KGaPo2 (I4/mcm, tetragonal) / PBEsol / atomic volume 33 Å^3/atom
Pb4Cd2TeSSe4 (C2) / WC / atomic volume 27 Å^3/atom
MgSnP2O8 (C2/m, monoclinic) / r²SCAN / atomic volume 11 Å^3/atom
ZrIrSn (Pnma, orthorhombic) / r²SCAN / atomic volume 20 Å^3/atom; vs observed: ZrIrSn (P-62m): volume 18.88 Å³/atom (diffraction)
Ir2AuZn3 (P4/mmm, tetragonal) / PET-OMat-S (machine-learned potential) / atomic volume 15 Å^3/atom
Zr3Pt2NiAl3 (P-62m, hexagonal) / r²SCAN / atomic volume 17 Å^3/atom
InAlBP3 (Cm, monoclinic) / r²SCAN / atomic volume 19 Å^3/atom
W2AlInO8 (P-3m1) / HSE06 / atomic volume 18 Å^3/atom